orthorhombic ordered MgS0.25Se0.5Te0.25 (Pmm2, no. 25), at 2 GPa by PBEsol => electron effective mass m* 0.21 m_e
rhombohedral InAlGa4N6 (R3, no. 146), +2% (11-20) biaxial strain by PBEsol => atomic volume 12.1 Å³/atom
Mg2ZrTiIr2Zn2 (P-4m2) by r2SCAN+SOC => atomic volume 16.0 Å³/atom
NaAg3HfTe4 (P-43m), +2.4% uniaxial strain along [001] by SevenNet-0 (machine-learned potential) => atomic volume 33.4 Å³/atom
CuO (R3m) by PBEsol+D3(BJ) => calculated Eg 0.00 eV
tetragonal CdLaCa (I4mm, no. 107) by SevenNet-l3i5 (machine-learned potential) (remark: doubtful: it relaxed to a cell whose proportions differ from the given one's by over 8%) => E_form -0.25 eV/atom
orthorhombic Au2V (Cmcm, no. 63), uniaxial [100] strain of -4.5%, laterally clamped by HSE06 (remark: doubtful) => near-Fermi-level density of states (DOS, window half-width ≈ 0.4 eV) 0.315 states/eV per atom, largest atomic spin magnetic moment 2.450 Bohr magnetons, ΔE vs. the undeformed cell 26.37 meV atom⁻¹, stress along the uniaxial loading direction (positive for tension) -12.24 GPa
Ti2SiMoC4 (P3m1), -2% biaxial strain in the (0001) plane by LDA => near-Fermi-level density of states (DOS, window half-width ≈ 0.4 eV) 0.380 states/eV per atom
orthorhombic SnPb2SSe2 (Imm2, no. 44) by PBEsol => calculated Eg 0.00 eV
rhombohedral ZrRb2I3Br3 (R-3m, no. 166), at 2 GPa by PET-OMAD-S (machine-learned potential) => atomic volume 33.7 Å³/atom
hexagonal Al3RuHf2 (P6_3/mmc, no. 194), uniaxial strain ε = +2.4% along [11-20] by HSEsol => calculated Eg 0.00 eV
orthorhombic Sn2AgSb (Imma, no. 74) by PBEsol => E_form 0.07 eV/atom
tetragonal Rh8V (I4/mmm, no. 139), at 6 GPa by r2SCAN => lattice constant a 7.994 angstrom, cell parameter along the c axis 3.754 angstrom, crystal density 12.10 g/cm^3, average nearest-neighbor distance ⟨dNN⟩ 2.616 angstrom, distance from vanadium to the closest atom in its first coordination shell 2.623 angstrom, maximum first-shell bond length around vanadium 2.640 angstrom
tetragonal Al2PtZn2IrMn2 (P-4m2, no. 115) by r2SCAN => atomic volume 14.1 Å³/atom
tetragonal CO2 (P4_2/mnm, no. 136), at 4 GPa by rev-vdW-DF2 => elastic constant C33 44.74 GPa, elastic constant C44 18.43 GPa, νH 0.350 [lab value: CO2 (Pa-3) at ambient pressure: Poisson's ratio = 0.26 (80 K)]
rhombohedral SnCdO3, uniaxial [1-100] strain of +2.4%, laterally clamped by r2SCAN+D3(BJ)-ATM => electron effective mass m* 0.20 m_e
WNiRu3 (Cm) by PBEsol => E_form 0.03 eV/atom
orthorhombic ordered Sn0.75Si0.25O2 (C222, no. 21) by PBEsol (remark: without LO-TO splitting) => highest-frequency Γ mode without LO–TO splitting 830 cm⁻¹
orthorhombic PtMo (Pmma, no. 51), -1.5% (001) biaxial strain by r2SCAN => near-Fermi-level density of states (DOS, window half-width ≈ 0.2 eV) 0.598 states/eV per atom, mean Fermi velocity ⟨vF⟩ 4.326 10⁵ m/s, ΔE vs. the undeformed cell 13.03 meV atom⁻¹, avg. in-plane stress (+ = tension) -9.716 GPa
hexagonal AlRhMg2 (P6_3/mmc, no. 194) by r2SCAN => E_form -0.51 eV/atom
rhombohedral MoV2TaO6 (R3, no. 146), ε_biax = +1.6% in the (0001) plane, all other strains zero by r2SCAN (remark: doubtful: the cells may differ in a second way, such as a distortion that only some of them made, so their differences needn't come from the stated change) => net magnetic moment μ 0.50 μB/atom
rhombohedral Mn2O3 (R-3c, no. 167) by PBEsol+DMFT => maximum dynamically screened moment of a d shell in the paramagnetic state 3.570 Bohr magnetons, largest instantaneous d-shell moment m_inst 3.753 Bohr magnetons
monoclinic AgSi2Sb2As (Cc, no. 9), at the lattice parameters of AgSi2Bi2As by HSE06 => calculated Eg 0.00 eV
NiAl3 (Pmmm), +1.6% biaxial strain in the (001) plane by vdW-DF (remark: without LO-TO splitting) => highest-frequency Γ mode without LO–TO splitting 376 cm⁻¹